DFT results

Task: estimate the r2SCAN meta-GGA result for Ti3As (P42/n).
Answer: avg. Bader vol. (Ti) 14.1 Å³ and avg. Bader vol. (As) 23.4 Å³

Task: estimate the r2SCAN meta-GGA result for IrPd2In4 (I4/mmm).
Answer: mean atomic volume 19.2 Å³ per atom

Q: What does r2SCAN meta-GGA give for CrMn5Ru2 (C2)?
A: The Cr 3d orbital occupancy per atom is 5.0, the occupied Cr 3d band centre relative to E_F is -2.35 eV, the Mn 3d orbital occupancy per atom is 5.6, the occupied Mn 3d band centre relative to E_F is -3.13 eV, the Ru 4d orbital occupancy per atom is 7.6 and the occupied Ru 4d band centre relative to E_F is -2.39 eV.

Task: estimate the r2SCAN meta-GGA result for Heusler Ru2NbAl.
Answer: solar absorptivity of the opaque material 46 %, visible transmittance T_vis at a film thickness of 10 nm 13 % and mean imaginary part of the interband dielectric function from 800 to 2500 nm 11

Q: What does r2SCAN meta-GGA give for TaRh3Zn2 (P4/mmm)?
A: The CIE L* is 74, the a* (CIELAB colour) is 1, the CIE 1976 b* coordinate is 0.00 and the C* is 1.

Task: estimate the r2SCAN+U result for La2MgMnO6 (C2/m).
Answer: minimum manganese–oxygen bond distance d_min 1.90 Å, minimum magnesium–oxygen bond distance d_min 2.03 Å and minimum lanthanum–oxygen bond distance d_min 2.41 Å

Task: estimate the r2SCAN+rVV10 result for C13H4BF10NO2S (P-1).
Answer: mean atomic volume 11.0 Å³ per atom

Q: What does r2SCAN meta-GGA give for GdRhIn (P-62m)?
A: The mean atomic volume is 21.5 Å³ per atom.
In the lab, it shows a volume of 21.29 Å³/atom (diffraction).

Task: estimate the r2SCAN meta-GGA result for Ca2GeSi2 (C2/m).
Answer: mean imaginary part of the interband dielectric function from 800 to 2500 nm 21

Task: estimate the r2SCAN meta-GGA result for YIr2Ga3 (Cmcm).
Answer: Y 4d orbital occupancy per atom 2.0, occupied Y 4d band centre relative to E_F -2.80 eV, Ir 5d orbital occupancy per atom 8.1, occupied Ir 5d band centre relative to E_F -3.13 eV, Ga 4s orbital occupancy per atom 1.1 and occupied Ga 4s band centre relative to E_F -7.48 eV

Task: estimate the r2SCAN + spin-orbit coupling result for CuNi5Se8 (F-43m).
Answer: spin magnetization 0.07 T

Task: estimate the r2SCAN+rVV10 result for C10H14N8O4S2 (P21/c).
Answer: E above hull 243 meV per atom, E_coh per atom 4.57 eV/atom and crystallographic density D_x 1.70 g/cm3

Task: estimate the r2SCAN meta-GGA result for VRu2Ir (P1).
Answer: reflectivity for light of wavelength 450 nm 69 %, reflectivity for light of wavelength 550 nm 67 %, reflectivity for light of wavelength 633 nm 65 % and reflectivity for light of wavelength 650 nm 65 %

Q: What does r2SCAN+rVV10 give for RbHgPuSe3 (Cmcm)?
A: The E above hull is 0.0 meV per atom, the E_coh per atom is 3.54 eV/atom, the crystallographic density D_x is 7.06 g/cm3 and the formation enthalpy with spin-orbit coupling is -1.305 eV/atom.

Task: estimate the r2SCAN+U+rVV10 shifted to the HSE06 gap result for KFe2Cl6 (P-1).
Answer: refractive index n for 589 nm light polarised at 45° to the c axis 1.87, refractive index at 589 nm in a direction 17° from the b axis 2.01 and refractive index at 589 nm for light polarized at 43° to a 2.07

Task: estimate the r2SCAN+rVV10 result for La4P3Se (Cmmm).
Answer: La 5d orbital occupancy per atom 1.9, La 4f orbital occupancy per atom 0.2, occupied La 4f band centre relative to E_F -2.21 eV, P 3p orbital occupancy per atom 3.8, occupied P 3p band centre relative to E_F -2.36 eV and Se 4p orbital occupancy per atom 4.5

Q: What does r2SCAN+rVV10 give for ZnTe (zinc telluride) (Pmmn)?
A: The hole effective mass along [100] is 0.17 mₑ, the hole effective mass along the c axis is 0.82 mₑ and the effective hole mass parallel to b is 2.2 mₑ.
Experiment gives ZnTe (phase not stated) a hole mass of 0.6 m_e (300 K, zincblende and wurtzite not distinguished).

Task: estimate the r2SCAN meta-GGA result for the 119Sn Mössbauer spectrum of SnP4O11 (P-1).
Answer: mean isomer shift δ with respect to CaSnO3 or SnO2 3.91 mm/s

Q: What does r2SCAN+U give for Ca2TiMoO6 (P-1)?
A: The effective mass of electrons is 2.80 mₑ.

Q: What does r2SCAN meta-GGA give for BaPd12Si6 (R-3m)?
A: The real permittivity ε′ at 633 nm is 1.4 and the imaginary part of the dielectric constant at a wavelength of 633 nm is 15.

Task: estimate the r2SCAN meta-GGA result for K3PO4 (tripotassium phosphate) (Pnma).
Answer: effective hole mass parallel to b 6.5 mₑ, hole effective mass along [100] 22 mₑ and hole effective mass along the c axis 28 mₑ

Task: estimate the r2SCAN+rVV10 result for AgNb2S4 (P3m1).
Answer: mean atomic volume 18.8 Å³ per atom

Task: estimate the r2SCAN meta-GGA result for MgZn10In (Pmmm).
Answer: Zn 3d orbital occupancy per atom 10, occupied Zn 3d band centre relative to E_F -8.08 eV, In 5s orbital occupancy per atom 1.8, occupied In 5s band centre relative to E_F -5.15 eV, In 5p orbital occupancy per atom 2.9 and occupied In 5p band centre relative to E_F -3.63 eV

Q: What does r2SCAN meta-GGA give for Ca2LaZn2 (Cmcm)?
A: The C11 is 53.0 GPa, the C12 is 16.5 GPa, the C13 is 19.4 GPa, the C22 is 47.0 GPa, the C23 is 25.7 GPa and the C33 is 56.4 GPa.